Computed values

thallium hexafluoroarsenate [R$\bar{3}$], -1.5% biaxial strain in the (11-20) plane | G0W0+BSE | E$_B$ of the lowest-lying direct exciton 2.315 eV | energy of the first bright exciton 7.024 eV | RI at 589 nm (incl. excitons) 1.596
CaSe [R3m] | DFT-PBEsol (remark: without LO-TO splitting) | top zone-centre optical mode 268 cm⁻¹; vs lab value: CaSe (Fm-3m): highest zone-centre phonon = 168 cm⁻¹ (single crystal, infrared reflection)
SnCGe2 [P-4m2], on the lattice of SnSiGe2 | DFT (r2SCAN) (remark: doubtful) | average electron speed at the Fermi level 3.065 10⁵ m/s
Au<sub>3</sub>K<sub>2</sub>RbCs<sub>3</sub>Cl<sub>3</sub> [No. 8] | DFT-PBEsol | average high-frequency dielectric constant 3.221 | orientationally averaged refractive index in the long-wavelength limit 1.795
In$_4$GaN$_5$ [I$\bar{4}$] | PET-OMat-S (machine-learned potential) | enthalpy of formation -0.06 eV per atom
Ba3GeO [Imma] | DFT (r2SCAN) | cell volume per atom 31.0 Å^3/atom
ZnAsSe2S [P-1] | rVV10 | lowest ω$_{opt}$(Γ) (< 0 if imaginary) 25.45 cm⁻¹
Ca$_2$NiPd [Fm$\bar{3}$m], on the lattice of Ca2PtPd | DFT-PBEsol (remark: doubtful) | average electron speed at the Fermi level 4.187 10⁵ m/s | maximum local spin moment 0.000 μ_B
MgMoSe4 [P2/c] | DFT (r2SCAN) | cell volume per atom 23.6 Å^3/atom
Li$_2$ZnSiS$_2$Te$_2$ [C2] | B3LYP | computed smallest direct gap 2.984 eV | Hill-averaged shear modulus G$_H$ 20.16 GPa | Hill-averaged Young's modulus 50.99 GPa | Poisson's ratio (Voigt–Reuss–Hill average) 0.264 | longitudinal acoustic velocity (polycrystalline average) 4.170 km/s | polycrystalline transverse sound velocity 2.360 km/s
Zr$_3$IrCoNiAl$_3$ [P$\bar{6}$] | DFT-PBEsol | resistivity ρ at 300 K 42.2 uOhm cm
Sr2PbO4-type cadmium stannate, +3.6% shear strain between [001] and [010] | DFT-PBEsol | lowest ω$_{opt}$(Γ) (< 0 if imaginary) 73.28 cm⁻¹
TiIr$_2$Al [Fm$\bar{3}$m] | DFT (r2SCAN) | DOS near E$_F$ (about ±0.2 eV) 1.183 states/eV per atom | average electron speed at the Fermi level 2.093 10⁵ m/s
Pb$_3$SnSeTe$_3$ [P4/mmm], +3% biaxial strain in the (001) plane | HISS+SOC | computed E$_{gap}$ 0.34 eV
TiNbAl2 [Pmn21] | r²SCAN-L | enthalpy of formation -0.36 eV per atom
chalcopyrite BeGeN$_2$ | DFT-PBEsol | bulk modulus K 205 GPa
Hf$_2$ZrPtS$_8$ [C2/m] | MACE-MPA-0 (machine-learned potential) | enthalpy of formation -1.16 eV per atom
Ca$_3$NP [P6$_3$/mmc] | DFT (r2SCAN) | enthalpy of formation -1.11 eV per atom
Rb$_2$SiGeH$_6$ [Pm] | DFT (LDA) | longitudinal acoustic velocity (polycrystalline average) 3.141 km/s | polycrystalline transverse sound velocity 1.745 km/s | Debye temperature (elastic) 228.7 K
BiSbAs$_2$ [R3m], -1% uniaxial strain along [1-100] | rVV10 (remark: doubtful) | average electron speed at the Fermi level 4.983 10⁵ m/s
K$_3$ZnF$_6$ [P$\bar{1}$], -1.5% biaxial strain in the (001) plane | HSE03 | E$_{strained}$ − E$_{unstrained}$ 0.959 meV/atom | mean in-plane stress (negative in compression) -0.630 GPa
LiInS2 [I4/mcm] | hybrid DFT (HSE06) (remark: doubtful: it includes the strain energy of another functional's geometry) | enthalpy of formation -0.83 eV per atom
HfZnNi [I4mm] | PET-OMat-S (machine-learned potential) (remark: without LO-TO splitting) | top zone-centre optical mode 213 cm⁻¹
HfRuNiAl [F$\bar{4}$3m] | SCAN | DOS near E$_F$ (about ±0.2 eV) 0.608 states/eV per atom | average electron speed at the Fermi level 4.305 10⁵ m/s